Simulation summary

[r2SCAN meta-GGA] YCrS3 (space group Pnma, No. 62), (100)-oriented surface, terminated by 2 S over Y: computed Eg(surface) = 0.37 eV
[r²SCAN+rVV10] Au2GeS3 (space group Cmc2_1, No. 36), (Au_Ge + Ge_Au) defect complex, charge: 0: total energy change on exchanging the positions of two nearby atoms = 2.30 eV
[r2SCAN meta-GGA] Ca2AuZn7 (space group P-4m2, No. 115), neutral Zn vacancy, Wyck. 1b, frac. coords. 0.5 0.5 0, Zn-rich environment: formation enthalpy = 0.69 eV
[r2SCAN meta-GGA] stannite copper zinc germanium selenide: V/N = 21.8 Å3/atom; vs experimental value: volume 21.73 Å³/atom (diffraction)